DFT results

When ordered CdTe0.5S0.5 [P-4m2, No. 115] is calculated with GW (G0W0 from PBE), the computed band gap is 0.98 eV.
When CsH2SbO4 [P21, No. 4] (-1.5% biaxial strain in the (001) plane) is calculated with HSE06@PBE, the computed band gap is 4.51 eV.
When NaCrO2 [C2/m, No. 12] is calculated with DFT (PBEsol), the computed band gap is 1.44 eV.
Experimentally, GaTe0.5Se0.5 (alloy, monoclinic, C2/m) has a band gap of 1.8 eV (nanostructure, photoluminescence). When ordered GaTe0.5Se0.5 [P63mc, No. 186] (+3% biaxial strain in the (0001) plane, other dimensions held) is calculated with PBE0@PBE (remark: doubtful: the step to a band edge, which was taken from another method's bands, may not hold here), the computed band gap is 0.67 eV.
When ordered LaAl0.5Ga0.5S3 [P4/mmm, No. 123] is calculated with DFT-LDA, the computed band gap is 0.00 eV.
When a 2D form of InTe (on the lattice of InSe) is calculated with DFT (PBEsol), the computed band gap is 1.08 eV.
We ran GFN1-xTB (tight binding) on GeSi2 [C2/m, No. 12] and found that its computed band gap is 0.37 eV.
When cubic perovskite CaHfO3 [Pm-3m, No. 221] is calculated with GW (G0W0 from PBE), the computed band gap is 5.16 eV.
We ran r²SCAN+rVV10 on NbW3Se4Te4 [Pm, No. 6] (+1.5% shear strain between [010] and [100]) and found that its computed band gap is 0.00 eV.
We ran HSE03 on Pb3SeTe2 [P-6m2, No. 187] and found that its computed band gap is 0.77 eV.
When Rb5Cl3Br2 [Immm] is calculated with HSE06@PBE, the computed band gap is 5.68 eV.
We ran HSE06@PBE on Hg2TeO3 [Pma2, No. 28] and found that its computed band gap is 2.81 eV.